Calculated properties

According to G0W0 and the Wannier-Mott model, for the lowest exciton, which may be dark or indirect, B20 osmium monosilicide (with r2SCAN cell and atomic positions) (remark: with the binding by the Wannier–Mott model) has a theoretical optical band gap of 0.75 eV. In experiments on it, the band gap is 0.34 eV (cubic).

At the r2SCAN with independent particles and HSE06's gap, where absorption reaches 1 per μm level, Tl2Cu2SnS4 [Ibam] (on the r2SCAN structure) (remark: by direct transitions alone, 0.64 eV above the indirect gap) shows a theoretical optical band gap of 1.68 eV. In experiments on it, the band gap is 1.4 eV (powder).

At the G0W0 and the Bethe-Salpeter equation, for the lowest exciton, which may be dark or indirect level, α-TeO2 [P41212] (on the r2SCAN structure) shows a theoretical optical band gap of 4.10 eV. Experimentally, it has an optical gap of 3.5 eV.

At the r2SCAN+rVV10 with independent particles and HSE06's gap, where absorption reaches 1 per μm level, cubic caesium silver bismuth bromide (structure from r2SCAN with the rVV10 vdW correction) (remark: by direct transitions alone, 1.13 eV above the indirect gap) shows a theoretical optical band gap of 3.20 eV. Experimentally, it has a band gap of 2.19 eV (double perovskite, earlier high-pressure experiment).

According to G0W0 and the Bethe-Salpeter equation, for the lowest exciton, which may be dark or indirect, B1 rubidium iodide (structure from r2SCAN with the rVV10 vdW correction) has a theoretical optical band gap of 5.81 eV. As measured, it has a band gap of 6.1 eV (rocksalt).

According to r2SCAN with independent particles and HSE06's gap, where absorption reaches 1 per μm, zircon-type lutetium vanadate (with r2SCAN cell and atomic positions) has a theoretical optical band gap of 4.75 eV. When it is measured, the band gap is 3.76 eV (optical absorption).

According to G0W0 and the Wannier-Mott model, for the lowest exciton, which may be dark or indirect, dithulium trisulfide (Tm2S3) [Ia-3, no. 206] (with r2SCAN cell and atomic positions) (remark: with the binding by the Wannier–Mott model; 4f levels left out) has a theoretical optical band gap of 3.72 eV. Experiment gives Tm2S3 (cubic) a band gap of 2.43 eV.

At the r2SCAN with independent particles and HSE06's gap, where absorption reaches 1 per μm level, zinc-blende AlAs [F-43m] (on the r2SCAN structure) (remark: by direct transitions alone, 0.82 eV above the indirect gap) shows a theoretical optical band gap of 2.92 eV. In experiments on it, the band gap is 2.16 eV (approximate).

According to r2SCAN with independent particles and G0W0's gap, where absorption reaches 1 per μm, wurtzite aluminium nitride (with r2SCAN cell and atomic positions) has a theoretical optical band gap of 6.42 eV. In experiments on it, the band gap is 6.05 eV (2H, direct).

According to G0W0 and the Bethe-Salpeter equation, for the lowest exciton, which may be dark or indirect, CaNb2O6 [Pbcn] (on the r2SCAN structure) has a theoretical optical band gap of 4.62 eV.

At the G0W0 and the Wannier-Mott model, for the lowest exciton, which may be dark or indirect level, LiBa4Ga5Se12 [P-421c] (on the r2SCAN+rVV10 structure) (remark: with the binding by the Wannier–Mott model) shows a theoretical optical band gap of 3.37 eV.

According to r2SCAN with independent particles and HSE06's gap, where absorption reaches 1 per μm, In(OH)3 [R-3] (on the r2SCAN structure) (remark: by direct transitions alone, 0.65 eV above the indirect gap) has a theoretical optical band gap of 5.28 eV. In experiments on In(OH)3 (Im-3), the band gap is 5.17 eV.

According to r2SCAN+U with independent particles and HSE06's gap, where absorption reaches 1 per μm, huebnerite manganese tungsten oxide (r2SCAN+U relaxed structure) (remark: by direct transitions alone, 0.12 eV above the indirect gap) has a theoretical optical band gap of 3.48 eV.

According to r2SCAN+rVV10 with independent particles and HSE06's gap, where absorption reaches 1 per μm, the thallium niobium sulfide Tl4Nb2S11 [P-1, no. 2] (structure from r2SCAN with the rVV10 vdW correction) (remark: by direct transitions alone, 0.08 eV above the indirect gap) has a theoretical optical band gap of 1.91 eV.

According to G0W0 and the Bethe-Salpeter equation, for the lowest exciton, which may be dark or indirect, tetragonal strontium molybdate(VI) (with r2SCAN cell and atomic positions) has a theoretical optical band gap of 4.41 eV.

At the r2SCAN with independent particles and HSE06's gap, where absorption reaches 1 per μm level, NaCl-type lutetium(III) nitride (with r2SCAN cell and atomic positions) (remark: by direct transitions alone, 0.73 eV above the indirect gap) shows a theoretical optical band gap of 1.58 eV. When it is measured, the band gap is 1.6 eV (rock-salt).

According to r2SCAN with independent particles and HSE06's gap, where absorption reaches 1 per μm, SrCrO4 [P21/c] (on the r2SCAN structure) has a theoretical optical band gap of 4.31 eV. When it is measured, the optical gap is 2.45 eV (taken as an indirect gap, at an unstated temperature, by optical absorption, on a single crystal).

At the G0W0 and the Bethe-Salpeter equation, for the lowest exciton, which may be dark or indirect level, Ge2 Na2 S6 Zn1 [Cc, no. 9] (with r2SCAN cell and atomic positions) shows a theoretical optical band gap of 3.78 eV. In experiments on it, the band gap is 3.25 eV.

According to r2SCAN+rVV10 with independent particles and HSE06's gap, where absorption reaches 1 per μm, orthorhombic elemental iodine (structure from r2SCAN with the rVV10 vdW correction) (remark: by direct transitions alone, 0.44 eV above the indirect gap) has a theoretical optical band gap of 2.11 eV. Experimentally, it has a band gap of 1.25 eV (bulk crystalline iodine).

At the r2SCAN with independent particles and HSE06's gap, where absorption reaches 1 per μm level, zirconium nickel stannide half-Heusler (with r2SCAN cell and atomic positions) (remark: by direct transitions alone, 0.66 eV above the indirect gap) shows a theoretical optical band gap of 1.24 eV. In experiments on it, the band gap is 0.45 eV (half-Heusler, single crystal, optical reflectivity with Kramers-Kronig analysis).

According to r2SCAN+rVV10 with independent particles and HSE06's gap, where absorption reaches 1 per μm, BaHgSe2 [Pmc21] (on the r2SCAN+rVV10 structure) (remark: by direct transitions alone, 0.10 eV above the indirect gap) has a theoretical optical band gap of 1.67 eV. In experiments on it, the band gap is 1.56 eV (optical diffuse reflectance spectroscopy).

According to r2SCAN+rVV10 with independent particles and HSE06's gap, where absorption reaches 1 per μm, orpiment (arsenious sulfide) [P21/c, no. 14] (structure from r2SCAN with the rVV10 vdW correction) (remark: by direct transitions alone, 0.22 eV above the indirect gap) has a theoretical optical band gap of 2.94 eV. When As2S3 (P21/c) is measured, the band gap is 2.5 eV (monoclinic).

At the r2SCAN with independent particles and G0W0's gap, where absorption reaches 1 per μm level, sillenite Bi12GeO20 (with r2SCAN cell and atomic positions) (remark: by direct transitions alone, 0.35 eV above the indirect gap) shows a theoretical optical band gap of 4.18 eV. Measurements on it find a band gap of 3.2 eV.

At the G0W0 and the Bethe-Salpeter equation, for the lowest exciton, which may be dark or indirect level, rock salt NaCl (with r2SCAN cell and atomic positions) shows a theoretical optical band gap of 7.68 eV. Measurements on NaCl (Fm-3m) find a band gap of 8.6 eV (NaCl structure).

At the r2SCAN with independent particles and HSE06's gap, where absorption reaches 1 per μm level, filled skutterudite CeFe4P12 [Im-3, no. 204] (with r2SCAN cell and atomic positions) (remark: by direct transitions alone, 0.35 eV above the indirect gap) shows a theoretical optical band gap of 1.51 eV. As measured, CeFe4P12 (Im-3) has a band gap of 0.15 eV (optical spectroscopy).

At the G0W0 and the Bethe-Salpeter equation, for the lowest exciton, which may be dark or indirect level, Ba5(BO3)3F [Pnma] (on the r2SCAN structure) shows a theoretical optical band gap of 5.76 eV. Experimentally, it has an optical gap of 5.3 eV (orthorhombic, Sr5(BO3)3F type, single crystal, 300 K, optical absorption).

At the r2SCAN+rVV10 with independent particles and HSE06's gap, where absorption reaches 1 per μm level, Cs2AgVS4 [Fddd] (on the r2SCAN+rVV10 structure) (remark: by direct transitions alone, 0.20 eV above the indirect gap) shows a theoretical optical band gap of 2.61 eV.

According to r2SCAN with independent particles and HSE06's gap, where absorption reaches 1 per μm, natisite-type Li2TiGeO5 (with r2SCAN cell and atomic positions) (remark: by direct transitions alone, 0.48 eV above the indirect gap) has a theoretical optical band gap of 6.03 eV.

According to G0W0 and the Wannier-Mott model, for the lowest exciton, which may be dark or indirect, the barium yttrium gallium telluride Ba2YGaTe5 [Cmc21, no. 36] (structure from r2SCAN with the rVV10 vdW correction) (remark: with the binding by the Wannier–Mott model) has a theoretical optical band gap of 1.45 eV. In experiments on it, the band gap is 1.08 eV (powder, diffuse reflectance).

According to r2SCAN with independent particles and HSE06's gap, where absorption reaches 1 per μm, orthorhombic perovskite samarium scandium oxide (with r2SCAN cell and atomic positions) (remark: 4f levels left out) has a theoretical optical band gap of 6.32 eV. In the lab, SmScO3 (Pnma) shows a band gap of 5.55 eV (film, ellipsometry).

At the G0W0 and the Wannier-Mott model, for the lowest exciton, which may be dark or indirect level, the cesium terbium cadmium selenide CsTbCdSe3 [Cmcm, no. 63] (structure from r2SCAN with the rVV10 vdW correction) (remark: with the binding by the Wannier–Mott model; 4f levels left out) shows a theoretical optical band gap of 3.60 eV. Experiment gives it a band gap of 2.67 eV (single crystal, (010) face).

At the G0W0 and the Wannier-Mott model, for the lowest exciton, which may be dark or indirect level, the zinc scandium sulfide ZnSc2S4 [Fd-3m, no. 227] (with r2SCAN cell and atomic positions) (remark: with the binding by the Wannier–Mott model) shows a theoretical optical band gap of 2.02 eV. In the lab, it shows a band gap of 2.1 eV (powder, 300 K, optical).